Simulation summary

Task: estimate the LDA result for the (101) facet of tetragonal BaNiGe (P4/nmm) (slab thickness = 11.3 Å).
Answer: density of states within about 0.2 eV of the Fermi level 0.762 states/eV per atom

Task: estimate the r2SCAN+SOC result for the (110) facet of orthorhombic YPd2Ga (Pnma) (slab thickness = 7.6 Å).
Answer: density of states within about 0.2 eV of the Fermi level 0.485 states/eV per atom

Q: What does HSE06 give for the (100) surface of Al4Si (I4/m) (12.5 Å film)?
A: The density of states within about 0.2 eV of the Fermi level is 0.328 states/eV per atom.

Q: What does HSE03 give for the (100) facet of orthorhombic La2Cu2O5 (Pbam) (slab thickness = 10.8 Å)?
A: The density of states within about 0.2 eV of the Fermi level is 0.283 states/eV per atom.

Task: estimate the r2SCAN result for a (110) film of TbPd2Sn (approximately 10 Å thick) (remark: doubtful: the cell isn't fully relaxed).
Answer: density of states within about 0.2 eV of the Fermi level 0.905 states/eV per atom, spin polarisation near the Fermi level -35.17 % and largest spin moment on one atom 6.008 μB

Q: What does HSE06 give for the (10-10) facet of hexagonal Sc2Fe3Cu (P6_3/mmc) (slab thickness = 4.2 Å)?
A: The density of states within about 0.2 eV of the Fermi level is 0.320 states/eV per atom, the spin polarisation near the Fermi level is -1.34 % and the largest spin moment on one atom is 3.044 μB.

Q: What does r2SCAN give for η-Mn3N2 (I4/mmm) (remark: not the ground state)?
A: The density of states within about 0.2 eV of the Fermi level is 0.390 states/eV per atom, the spin polarisation near the Fermi level is 13.61 % and the largest spin moment on one atom is 3.364 μB.
Experimentally, it has an ordered moment of 3.4 μB (for Mn, 11 K, neutron powder diffraction).

Q: What does HSE06 give for the (001) facet of tetragonal CoNi2Al2 (I4/mmm) (slab thickness = 7.2 Å)?
A: The density of states within about 0.2 eV of the Fermi level is 0.400 states/eV per atom.

Task: estimate the vdW-DF3-opt2 result for the (11-20) facet of rhombohedral LaIrAl2 (R3m) (slab thickness = 6.5 Å).
Answer: density of states within about 0.2 eV of the Fermi level 0.727 states/eV per atom

Task: estimate the WC result for the (100) facet of tetragonal SrZnRhSn2 (P4/nmm) (slab thickness = 4.6 Å) (remark: doubtful).
Answer: density of states within about 0.2 eV of the Fermi level 0.528 states/eV per atom

Q: What does PBEsol give for the (100) surface of TbIr2Ge2 (P4/nmm) (8.3 Å film)?
A: The density of states within about 0.2 eV of the Fermi level is 1.747 states/eV per atom, the spin polarisation near the Fermi level is -75.09 % and the largest spin moment on one atom is 5.843 μB.

Task: estimate the GAM result for the (100) facet of orthorhombic SnSi4C2Ge3 (Imm2) (slab thickness = 5.2 Å).
Answer: density of states within about 0.2 eV of the Fermi level 0.381 states/eV per atom

Q: What does LDA give for tetragonal LaYInGa (P4mm)?
A: The density of states within about 0.2 eV of the Fermi level is 0.618 states/eV per atom and the mean Fermi velocity is 3.564 10⁵ m/s.

Task: estimate the r2SCAN result for a (001) film of Fe3Pt2 (≈9-Å-thick layer, film plane {100} in the underlying cubic frame, outermost Fe exchanged for Co).
Answer: density of states within about 0.2 eV of the Fermi level 1.057 states/eV per atom, spin polarisation near the Fermi level -69.90 % and largest spin moment on one atom 3.188 μB

Task: estimate the HSE12s result for a (001) film of HfNb2Ge (thickness ≈ 8 Å, indices referred to the ordered cell, Ta substituted for the outermost Nb).
Answer: density of states within about 0.2 eV of the Fermi level 0.728 states/eV per atom

Q: What does optB88-vdW give for a (111) film of VPd3 (approximately 11 Å thick)?
A: The density of states within about 0.2 eV of the Fermi level is 1.093 states/eV per atom, the spin polarisation near the Fermi level is 61.39 % and the largest spin moment on one atom is 1.795 μB.

Q: What does v2-sregTM give for a (110) film of Sr2MgAu (thickness ≈ 8 Å, indices referred to the ordered cell, Ag substituted for the outermost Au) (remark: doubtful)?
A: The density of states within about 0.2 eV of the Fermi level is 0.910 states/eV per atom.

Q: What does PBEsol give for a (010) film of Ca3YZr2N6 (about 10 Å thick ({11-20} on the underlying hexagonal axes), with Mg for the outermost Ca)?
A: The density of states within about 0.2 eV of the Fermi level is 0.684 states/eV per atom.

Q: What does r2SCAN give for the (110) facet of orthorhombic IrAl3 (Pnma) (slab thickness = 7.8 Å) (remark: doubtful)?
A: The density of states within about 0.2 eV of the Fermi level is 0.277 states/eV per atom.

Q: What does r2SCAN give for orthorhombic Ag2HgGeS2Te2 (Fmm2)?
A: The density of states within about 0.2 eV of the Fermi level is 0.044 states/eV per atom.

Q: What does BEEF-vdW give for the (11-20) surface of MnCuGa (P63/mmc) (8.2 Å film)?
A: The density of states within about 0.2 eV of the Fermi level is 0.710 states/eV per atom, the spin polarisation near the Fermi level is -38.62 % and the largest spin moment on one atom is 3.602 μB.

Q: What does PBEsol give for the (111) facet of cubic Ni6In2N (Fm-3m) (slab thickness = 8.7 Å)?
A: The density of states within about 0.2 eV of the Fermi level is 0.744 states/eV per atom.

Task: estimate the PBEsol result for the (110) facet of monoclinic Ce4N2Se3 (C2/c) (slab thickness = 7.8 Å).
Answer: density of states within about 0.2 eV of the Fermi level 2.994 states/eV per atom, spin polarisation near the Fermi level 87.43 % and largest spin moment on one atom 0.759 μB

Task: estimate the r2SCAN+D4 result for the (010) facet of monoclinic Sr5Ca2 (C2/m) (slab thickness = 8.7 Å).
Answer: density of states within about 0.2 eV of the Fermi level 1.210 states/eV per atom

Task: estimate the r2SCAN result for the (001) surface of Ba4In2O (I41/amd) (7.6 Å film).
Answer: density of states within about 0.2 eV of the Fermi level 0.951 states/eV per atom

Q: What does r2SCAN give for the (101) facet of tetragonal BaIr2B2 (I4/mmm) (slab thickness = 11.1 Å)?
A: The density of states within about 0.2 eV of the Fermi level is 0.429 states/eV per atom.

Task: estimate the mBEEF result for CaPtZnAl2 (I4mm).
Answer: density of states within about 0.2 eV of the Fermi level 0.465 states/eV per atom

Q: What does r2SCAN give for the (001) surface of Hf3NiGe2 (Pnma) (10.2 Å film)?
A: The density of states within about 0.2 eV of the Fermi level is 0.611 states/eV per atom.

Task: estimate the PBEsol+D3(BJ) result for the (110) facet of tetragonal Ag5Al4 (I4/mmm) (slab thickness = 12.3 Å) (remark: doubtful).
Answer: density of states within about 0.2 eV of the Fermi level 0.303 states/eV per atom

Q: What does r2SCAN give for the (100) facet of orthorhombic Y4ZnGa3 (Imm2) (slab thickness = 6.0 Å)?
A: The density of states within about 0.2 eV of the Fermi level is 0.992 states/eV per atom.

Task: estimate the LDA result for the (100) surface of Y2Sb (P4/nmm) (8.8 Å film).
Answer: density of states within about 0.2 eV of the Fermi level 1.198 states/eV per atom

Q: What does r2SCAN give for monoclinic Rh2CoSe6 (C2/m)?
A: The density of states within about 0.2 eV of the Fermi level is 0.292 states/eV per atom.